Computed values

Compound	Space group	System	measured	Functional	Remark	Result
quartz-type germanium dioxide	-	-	band gap 6.6 eV (hexagonal, quartz type)	r2SCAN	-	calculated smallest valence-to-conduction band gap at the same k-point 3.868 eV
Zn3SeTe2	P63mc	-	-	Stillinger-Weber (force field)	without LO-TO splitting	highest phonon wavenumber at q = 0 (without LO–TO splitting) 310 cm-1
HfGe2SiO8	Pm	-	-	MACE-MPA-0 (machine-learned potential)	-	bulk elastic modulus 217 GPa
Na4AgTl3	P-4m2	-	-	PBE	-	lattice parameter a 5.281 Å; unit-cell parameter c 7.557 Å; crystallographic density Dx 6.404 g/cm3; average nearest-neighbor distance ⟨dNN⟩ 3.218 Å
CFTS (Cu2FeSnS4)	Fmm2	-	-	PBE	-	highest spin magnetic moment among all atomic sites 2.904 Bohr magnetons
Co2AgAl3	Cm	at a pressure of 3 GPa	-	PBE	-	DOS within ~0.2 eV of EF 0.535 states/eV per atom
ordered AlP0.8As0.2	Imm2	-3% uniaxial deformation along [100]	-	PBEsol	doubtful	orientationally averaged electronic relative permittivity εr,∞ 8.586; directionally averaged long-wavelength refractive index 2.930
Li8VO6	R-3	+2% biaxial strain in the (0001) plane, other dimensions held	-	SCAN	doubtful	DOS within ~0.4 eV of EF 0.189 states/eV per atom; spin polarisation of the electronic states near the Fermi level 100 %
PtAu	P-6m2	-	-	PBEsol	-	bulk elastic modulus 226 GPa
ZnGe2SnO5	P3m1	-	-	r2SCAN+rVV10	-	C44 5.05 GPa; VRH Poisson's ratio 0.362
HfTa2NbC4	Cm	-0.75% biaxial strain in the (001) plane	-	PET-MAD-S 1.6 (machine-learned potential)	-	mean atomic volume 11 Å³ per atom
strontium orthoplumbate (Sr2PbO4)	Pbam	-	-	r2SCAN+D3(BJ)	-	me* 0.39 m_e
carbon dioxide (CO2)	C2/c	-	CO2 (Pa-3): volume 14.82 Å³/atom (150 K, diffraction)	PET-OMat-S (machine-learned potential)	-	mean atomic volume 8 Å³ per atom
half-Heusler HfPtSn	-	-	-	PBE	-	calculated smallest valence-to-conduction band gap at the same k-point 1.853 eV
W3MoSe8	Imm2	-	-	HSE06	-	calculated smallest valence-to-conduction band gap at the same k-point 1.736 eV
SiSn	R-3m	+2% biaxial strain in the (11-20) plane	-	GFN1-xTB (tight binding)	-	strain energy per atom 6.770 meV/atom; direction-averaged in-plane stress σip (positive for tension) 1.892 GPa
Sb3N5	Cmcm	+2.4% uniaxial deformation along [001]	-	revTPSS	doubtful: the gap is so narrow that the bands may be crossed or inverted	calculated band gap Eg 0.1 eV
Nb3WO8	Cmmm	at a pressure of 3 GPa	-	r2SCAN	-	DOS within ~0.4 eV of EF 0.407 states/eV per atom
GeBi2Te4	-	2D slab, ΔL/L0 = +1% along the in-plane direction orthogonal to a shortest lattice vector, other dimensions clamped	-	HSE06@PBE	-	calculated band gap Eg 0.7 eV
wurtzite InAs	P63mc	+3% biaxial strain in the (0001) plane, other dimensions held	InAs (P63mc): highest zone-centre phonon 217.2 cm⁻¹ (nanostructure, 78 K, Raman scattering)	PBE	without LO-TO splitting	highest phonon wavenumber at q = 0 (without LO–TO splitting) 183 cm-1
Al3P2As	Imm2	-	-	PBEsol	doubtful	me* 0.31 m_e
LuCuSn	P6_3mc	biaxially strained by -0.8% in the (10-10) plane	-	r2SCAN	-	mean atomic volume 20 Å³ per atom
PdCo2Pt3Ni2	P4mm	-	-	MACE-MPA-0 (machine-learned potential)	-	lowest zone-centre optic mode frequency (negative when imaginary) 55.73 cm-1
Pt5SbSi	P4/mmm	-	-	MACE-MPA-0 (machine-learned potential)	-	mean atomic volume 16 Å³ per atom